formula; symmetry; case; theory; computed direct band gap [eV]; experiment
LiGaAsI; #160; (11-20) surface plane, 6.2-Å-thick slab; GGA-PBE; 0.919; -
CuPt-ordered In₂AsSb; -; (11-20) surface plane, 4.5-Å-thick slab; HSE; 2.149; InAs0.50Sb0.50 (alloy, zinc blende, F-43m): band gap = 0.11 eV (film, 5 K, magneto-infrared transmission)
diamond (carbon); -; (111) surface plane, H-terminated 16.4 Å slab; HSE; 3.226; bulk C (diamond, Fd-3m): smallest direct gap = 7.4 eV (single crystal, 300 K, type IIa, optical)
CdSnSb₂; #156; (11-20) surface plane, 4.6-Å-thick slab; GGA-PBEsol; 0.949; -
InBAsP; #31; (100) surface plane, 7.4-Å-thick slab; PBE+D3(BJ); 1.232; -
InGaS₂; #164; -; LDA; 0.852; -
CaCdF₄; #166; (11-20) surface plane, 7.6-Å-thick slab; PBE+D4; 3.940; -
Al5P3As2; Imm2; (100) surface, 5.9 Å film; HSE06@PBE; 1.178; -
zinc blende gallium(III) nitride; -; (110) surface plane, 6.4-Å-thick slab; GGA-PBEsol; 1.788; bulk GaN (zincblende, F-43m): band gap = 3.3 eV (0 K, direct)
InGaN₂; #8; (010) surface plane, 8.4-Å-thick slab; PBE0@PBE; 2.413; In0.5Ga0.5N (alloy, wurtzite, P63mc): band gap = 1.75 eV (film, 295 K, optical absorption)
HfSSe; #156; 2D slab, number of layers: 4; r²SCAN+rVV10; 1.812; -
GeSiO₄; #113; (001) surface plane, 16.7-Å-thick slab; HSE; 2.762; -
Li₂LuCl₅; #87; (100) surface plane, 4.0-Å-thick slab; HSE06@PBE; 3.661; -
hexagonal chromium disilicide; -; -; r²SCAN; 0.749; smallest direct gap = 0.67 eV (optical absorption)
alpha-cadmium(II) sulfate; -; (100) surface plane, 13.2-Å-thick slab; GGA-PBEsol; 2.984; -
GaVC₂; #160; -; GGA-PBEsol; 1.386; -
barium orthostannate; -; (001) slab, ≈13-Å-thick layer; HSE; 3.780; -
pyrite-type stannic oxide; -; (001) surface plane, 10.2-Å-thick slab; GGA-PBEsol; 0.696; bulk SnO2 (rutile, P42/mnm): band gap = 3.5 eV
digold trioxide; #43; (010) surface plane, 9.7-Å-thick slab; GGA-PBEsol; 0.215; -
ScCu2InO4; C2/m; (010) surface, 6.4 Å film; HSE; 2.127; -
ZrTiN2I2; Pmm2; sheet, 2 layers; HSE; 1.084; -
InGaS₃; #161; (11-20) surface plane, 6.4-Å-thick slab; HSE06@PBE; 2.040; bulk InGaS3 (P61): band gap = 2.73 eV (imaging spectroscopic ellipsometry)
rubidium sulphide; -; (111) slab, approximately 9 Å thick, with Na on the outermost Rb sites; GGA-PBE; 1.851; -
GeSi₅; #44; -; GGA-PBE; 1.060; -
2H-WS2; P63/mmc; -; LDA (VWN); 1.778; smallest direct gap = 1.97 eV (roughly, as the A exciton's energy, at an unstated temperature, by spectroscopic ellipsometry, on exfoliated multilayer flakes)
lithium hexafluorostannate; #162; (10-10) surface plane, 17.5-Å-thick slab; GGA-PBE; 5.135; -
LaAlO3; I4/mcm; (100) surface, 10.8 Å film; HSE06@PBE; 5.518; bulk LaAlO3 (perovskite, R-3c): band gap = 5.6 eV
Cd2HgSTe2; Imm2; (010) surface, 4.5 Å film; WC; 1.423; -
SnSi₂Ge₃; #44; -; LDA; 0.492; -
WMoS4; Pmmn; sheet, 2 layers; LDA; 1.658; bulk WMoS4 (alloy, P63/mmc): smallest direct gap = 1.85 eV (photoluminescence)
InGa₃Se₄; #11; 2D slab, 1 monolayer; r²SCAN+D4; 2.365; -
Mg3ZnO4; P4/mmm; -; r²SCAN+D4; 4.467; -